Computed values

crystal & space group & case & method & remark & result & measured \\
\hline
Al$_{2}$Se$_{3}$ (aluminum selenide) & R3m & - & r2SCAN+rVV10 & - & D$_{calc}$ 4.20 g/cc; atomisation energy per atom 4.09 eV/atom & Al2Se3 (defect wurtzite, P63mc): density = 3.91 g/cm³; Al2Se3 (phase not stated): cohesive energy = 3.93 eV per atom (heats of formation) \\
Mn$_{2}$ScWO$_{6}$ & P1 & - & r2SCAN+U & - & calculated bandgap energy 1.59 eV & - \\
Mo$_{3}$O$_{5}$ & Pnnm & NSP calculation & r2SCAN & - & D$_{calc}$ 6.12 g/cc; atomisation energy per atom 5.76 eV/atom & - \\
Co$_{7}$B & Im$\bar{3}$m & - & r2SCAN & - & average volume per atom 10.3 Å^3/atom & - \\
PtWCl$_{6}$ & C2/m & - & r2SCAN+rVV10 & - & average volume per atom 24.2 Å^3/atom & - \\
SrInSbO$_{5}$ & Fddd & NSP calculation & r2SCAN & - & average volume per atom 13.4 Å^3/atom & - \\
Fe$_{11}$O$_{16}$ & Cc & - & r2SCAN+U & - & D$_{calc}$ 4.90 g/cc; energy above the lowest-energy combination of other phases 57 meV atom⁻¹ & - \\
SrMnWO$_{6}$ & P2$_{1}$/c & - & r2SCAN+U & - & calculated bandgap energy 2.01 eV & - \\
Nb$_{2}$Sb$_{2}$O$_{7}$ & C2/c & NSP calculation & r2SCAN+rVV10 & - & calculated bandgap energy 0.56 eV & - \\
Li$_{4}$Ga$_{3}$AlGe$_{4}$ & P$\bar{4}$m2 & - & r2SCAN & - & average volume per atom 17.6 Å^3/atom & - \\
HfFeCu2 & P1 & - & r2SCAN & the magnetic order is undecided & net spin moment 0.46 μ_B/atom & - \\
Bi$_{2}$IrO$_{5}$(O$_{2}$) & P1 & - & r2SCAN+rVV10 & - & E$_{form}$ -0.88 eV/atom & - \\
Th$_{5}$CdAs$_{2}$Se$_{2}$ & R$\bar{3}$m & - & r2SCAN+rVV10 & - & net spin moment 0.00 μ_B/atom & - \\
RaRhCuH$_{6}$ & Pbcm & - & r2SCAN & - & E$_{form}$ -0.36 eV/atom & - \\
Li$_{10}$Fe$_{6}$V(PO$_{4}$)$_{8}$ & P1 & - & r2SCAN+U & the magnetic order is undecided & max. atomic moment 3.47 μB; μ_0M_s 0.10 T; E(lowest non-FM order) − E(FM) -12 meV per magnetic atom & - \\
ScZr3N5 & C2/m & no spin & r2SCAN & - & average volume per atom 12.1 Å^3/atom & - \\
Ti2TaS5 & Cmcm & - & r2SCAN+rVV10 & - & D$_{calc}$ 5.04 g/cc; energy above the lowest-energy combination of other phases 18 meV atom⁻¹; atomisation energy per atom 5.69 eV/atom; Fermi-level density of states 0.40 per eV per atom & - \\
Mo$_{2}$PdCu & Pmm2 & - & r2SCAN & - & net spin moment 0.00 μ_B/atom & - \\
Ba2BiCoO5 & Pma2 & - & r2SCAN+U & - & max. atomic moment 2.96 μB; μ_0M_s 0.00 T; E(lowest non-FM order) − E(FM) -6 meV per magnetic atom & - \\
CaSn$_{3}$ & Pm$\bar{3}$m & - & r2SCAN & - & bulk modulus K 50 GPa & - \\
FeSi-type manganese monosilicide & - & - & r2SCAN & - & average volume per atom 11.8 Å^3/atom & volume = 11.82 Å³/atom (diffraction) \\
Ag$_{2}$MgO$_{2}$ & R$\bar{3}$m & - & r2SCAN & the magnetic order is undecided & max. atomic moment 0.07 μB; μ_0M_s 0.03 T; modulus of the electron spin polarization P(E$_{F}$) 63 % & - \\
Zr$_{2}$IrPtGeSb & Pmm2 & - & r2SCAN & - & average volume per atom 20.4 Å^3/atom & - \\
GaBAs$_{2}$ & I$\bar{4}$2d & - & AFQMC on cohesion (with the RPA's size correction) & - & AFQMC cohesive energy 3.90 eV/atom; ratio of the correlation contribution to the total cohesive energy 46 % & - \\